r2SCAN+rVV10 run on Mg4CdSe5 (space group P3m1) finished: enthalpy of formation = -1.31 eV per atom
the study of doping limits (r2SCAN, against HSE06's band edges) run on CaCu2O4 (calcium copper oxide) (space group I41/a, No. 88) finished: n-type dopability limit below the conduction-band minimum (CBM) = -1.551 eV, EF − EV at the p-type doping limit = 0.58 eV
r2SCAN+rVV10 run on Cd4BeS5 (cadmium beryllium sulfide) (space group I-4, No. 82) finished: incompressibility = 69 GPa
r2SCAN run on CaMgS2 (calcium magnesium sulfide) (space group P3m1, No. 156), (11-20) slab finished: surface formation energy = 0.60 J/m2
r2SCAN run on Hf-Ta-Mo compound HfTa5Mo6 (space group Immm, No. 71) finished: enthalpy of formation = -0.15 eV per atom
r2SCAN run on Y2Ge5 (yttrium germanide) (space group Pmmn, No. 59), dilute Bi impurity finished: dilute heat of solution of Bi = -0.24 eV, enthalpy of dissolution per Bi atom at saturation = -0.05 eV, volume change per Bi solute atom = 11.4 Å^3
r2SCAN run on Fe13Ge2 (iron germanide) (space group P-1, No. 2), (011) slab finished: surface formation energy = 2.09 J/m2
r2SCAN run on Cu3Au-type Pt3Cd, (110) slab finished: surface formation energy = 1.50 J/m2
r2SCAN run on ScV6Ge6 (space group P6/mmm), (10-11) surface finished: E_vac − EF = 4.46 eV
r2SCAN run on LiSbO3 (lithium antimonate) (space group Pnna, No. 52), (011) slab finished: surface formation energy = 1.13 J/m2
r2SCAN run on Fe-Pt compound FePt5 (space group Cmmm, No. 65) finished: shear modulus G = 90 GPa, modulus of elasticity in tension = 242 GPa
RPBE run on Ba3Ga3N5 (barium gallium nitride) (space group C2/c, No. 15), compare: mixture finished: RPBE equilibrium volume = 18.38 Å³ per atom, RPBE enthalpy of formation ΔHf at 0 K = -0.357 eV per atom; vs experiment: volume 17.38 Å³/atom (293 K, diffraction)
r2SCAN+rVV10 run on Sr3Sb2Te2S4 (space group R-3m) finished: incompressibility = 39 GPa
r2SCAN run on Sr-Zn-Ga compound Sr2Zn5Ga3 (space group P-4m2, No. 115) finished: crystallographic density Dx = 5.86 g/cc, decomposition energy (negative if stable) = 45 meV/atom, cohesive energy per atom = 2.30 eV per atom, electronic density of states at the Fermi level N(EF) = 0.43 per eV per atom
r2SCAN run on anti-Ruddlesden-Popper Ba4Bi2O finished: shear modulus G = 21 GPa, modulus of elasticity in tension = 54 GPa
the study of a defect (r2SCAN+rVV10, against HSE06's band edges, with one trapped carrier's self-interaction removed) run on MgCd3Te4 (space group Amm2), Cu on Cd's site finished: E_form (mid-gap Fermi level, growth conditions favoring the defect) = 0.32 eV